Simulation summary

Within Boltzmann equation in PET-MAD, on a structure that the potential relaxed and DFT didn't, KGa3SnP4 (P3m1) (temperature: 300) is found to have a relative coherence contribution to the lattice thermal conductivity at 300 K (BTE, machine-learned potential) of 0.68 %, a four-phonon scattering fraction for heat-carrying phonons at 300 K (BTE, MLIP) of 12.4 %, a mean free path above which phonons carry half of the heat at 300 K (Boltzmann transport, machine-learned potential) of 51.7 nm, a κ$_L$ along a at 300 K (MLIP, BTE) of 13.91 W/m-K, a lattice thermal conductivity along the b axis at 300 K from the Boltzmann transport equation with a machine-learning potential of 13.91 W/m-K and a c-axis lattice thermal conductivity at 300 K from the Boltzmann transport equation with a machine-learned potential of 3.17 W/m-K.

LiGaWMo$_2$O$_8$ (Cmc2$_1$, orthorhombic) (gap: HSE06, wavelength: 633, thickness: 500) was studied in r²SCAN with independent particles and HSE06's gap, where its spread in the absorption edge across light polarizations equals 0.09 eV, its abs. coeff. (633 nm) equals 0.00 per μm, its theoretical maximum solar cell efficiency for a film 500 nm thick equals 10.2 % and its ε$_∞$ (IPA) equals 6.65.

the CsPrCuTe$_3$(131) surface (Cmcm, orthorhombic) was studied in r²SCAN+rVV10, where its vacuum work function equals 4.15 eV.

Within HSE06+D3, Ag$_2$InGaTe$_4$ (I$\bar{4}$2m, tetragonal) is found to have a calculated direct gap E$_g$^dir of 0.76 eV, a calculated band gap with SOC of 0.51 eV, a crystal density of 6.16 g cm⁻³ and an energy above the convex hull of competing phases of 18 meV atom⁻¹. As measured, AgGa0.5In0.5Te2 (alloy, I-42d) has a band gap of 1.14 eV (film, optical absorption) and a band gap of 1.12 eV (film, 295 K, optical absorption edge).

LaGeAsO6 (P312) (temperature: 300) was studied in r2SCAN meta-GGA, where its r2SCAN Boltzmann-transport lattice thermal conductivity κ$_l$ along the best-conducting direction at 300 K equals 11.31 W/m-K, its average LTC at 300 K excluding isotope scattering, from r2SCAN Boltzmann transport calculations equals 10.16 W/m-K, its Γ$_{4ph}$/Γ$_{total}$ of heat-carrying phonons at 300 K (r2SCAN, BTE) equals 4.0 %, its cutoff MFP giving half of the total lattice thermal conductivity at 300 K by the BTE with the r2SCAN meta-GGA equals 23.5 nm, its BTE-calculated LTC along the a axis at 300 K using r2SCAN equals 11.31 W/m-K and its lattice thermal cond. κ$_{latt}$ ∥ b (T = 300 K, r2SCAN, Boltzmann eq.) equals 11.31 W/m-K.

RbZn$_2$InO$_4$ (R$\bar{3}$m, rhombohedral) (temperature: 300, mass of: Rb, mass: 39.1) was studied in Boltzmann equation in r²SCAN, with Rb's mass set to 39.1, where its relative coherence contribution to the lattice thermal conductivity at 300 K (BTE, r2SCAN, one element's mass changed) equals 2.08 %, its Γ$_{4ph}$/Γ$_{total}$ of heat-carrying phonons at 300 K (r2SCAN, BTE, mass of one element changed) equals 6.4 %, its κ-weighted median phonon MFP at 300 K with mass substitution on one element (Boltzmann transport, r2SCAN meta-GGA) equals 37.7 nm, its r2SCAN phonon thermal conductivity in the a direction at 300 K from Boltzmann transport theory with one element's mass artificially altered equals 15.23 W/m-K, its b-axis lattice thermal conductivity at 300 K (BTE, r2SCAN) with the atomic mass of one element changed equals 15.23 W/m-K and its c-axis lattice thermal conductivity at 300 K from the Boltzmann transport equation in r2SCAN with the atomic mass of one element altered equals 7.83 W/m-K.

antiperovskite Sr$_3$SbN was studied in r2SCAN meta-GGA, where its crystal density equals 4.75 g cm⁻³ and its atomization energy per atom equals 3.68 eV/atom.

Within r2SCAN meta-GGA, delafossite CuAlO2 (R-3m) is found to have a formation energy of -2.27 eV/atom.